At the r2SCAN level, triclinic Ca₃SnGe₂(BO₃)₆ in P1̄ shows a bulk modulus of 137 GPa.
According to r2SCAN+rVV10, monoclinic CaHg₃Cd₃O₆(OH)Cl in Cm has a bulk modulus of 37 GPa.
At the r2SCAN level, rhombohedral Dy₂O₃ in R3̄c shows a bulk modulus of 153 GPa. Measurements on Dy2O3 (Ia-3) find a bulk modulus of 144 GPa (powder, sonic resonance).
At the r2SCAN level, cubic Ti₄Co₇Ge₄ in P4̄3m shows a bulk modulus of 186 GPa.
At the r2SCAN+U level, tetragonal CuAl₂O₄ in P4₁22 shows a bulk modulus of 215 GPa.
At the r2SCAN level, CuAl3As2Se2 in P-4m2 shows a bulk modulus of 74 GPa.
At the r2SCAN level, tetragonal LiRuAlSi in P4mm shows a bulk modulus of 127 GPa.
According to r2SCAN, orthorhombic Ti₇In₂Ga₂B₈ in Pmn2₁ has a bulk modulus of 162 GPa.
According to r2SCAN+rVV10, Sr5Ta6O20 in P-1 has a bulk modulus of 136 GPa.
According to r2SCAN, orthorhombic La₂HfO₅ in Pnma has a bulk modulus of 123 GPa.
At the r2SCAN level, orthorhombic Hf₄PdAu in Cmmm shows a bulk modulus of 143 GPa.
According to r2SCAN, rhombohedral Ni₃(O₂)₄ in R3̄ has a bulk modulus of 145 GPa.
At the r2SCAN level, hexagonal CsNa₂SrPt₆B₂ in P6/mmm shows a bulk modulus of 85 GPa.
According to r2SCAN, rhombohedral Sc₄CuAl₇ in R3̄m has a bulk modulus of 97 GPa.
At the r2SCAN+rVV10 level, triclinic Cs₂Pt(TeO₃)Cl₂ in P1̄ shows a bulk modulus of 22 GPa.
According to r2SCAN, trigonal PbHf₂Ge₉O₂₄ in P3̄1m has a bulk modulus of 232 GPa.
According to r2SCAN, Ti10Ge5N18 in Cm has a bulk modulus of 113 GPa.
At the r2SCAN level, Tb2Se3 in Fddd shows a bulk modulus of 45 GPa.
At the r2SCAN level, monoclinic Ca₄CdO₅ in C2/m shows a bulk modulus of 122 GPa.
According to r2SCAN+D4, monoclinic ZnPtTe₄ in P2/m has a bulk modulus of 64 GPa.
At the r2SCAN level, tetragonal K₄Ba₄Bi₄HfSn₃O₂₄ in I4mm shows a bulk modulus of 135 GPa.
According to r2SCAN+U, triclinic CuMn₆O₁₃ in P1̄ has a bulk modulus of 83 GPa.
At the r2SCAN level, tetragonal Ba₄Sr₂Ti₂V₃O₁₆ in I4/mmm shows a bulk modulus of 164 GPa.
According to r2SCAN+rVV10, NaIr3GaAl2 in P4/nmm has a bulk modulus of 89 GPa.
At the r2SCAN level, orthorhombic Al₂TiO₅ in Amm2 shows a bulk modulus of 211 GPa.
According to r2SCAN+rVV10, orthorhombic CsLa₂AgTe₄ in Cmcm has a bulk modulus of 34 GPa.
At the r2SCAN level, LaB₃C₃ clathrate shows a bulk modulus of 253 GPa.
At the PBEsol level, Ta3W5Mo4 in C2/m shows a bulk modulus of 281 GPa.
At the PBEsol level, orthorhombic Li₁₁Ti₂₄N₃₆ in Pmmm shows a bulk modulus of 217 GPa.
At the r2SCAN level, Pt2SbTe3 in P-3m1 shows a bulk modulus of 55 GPa.
According to r2SCAN, tetragonal RhIrP in P4₂/mmc has a bulk modulus of 275 GPa.
At the r2SCAN level, monoclinic Nb₂Ni₃Si in P2₁/m shows a bulk modulus of 220 GPa.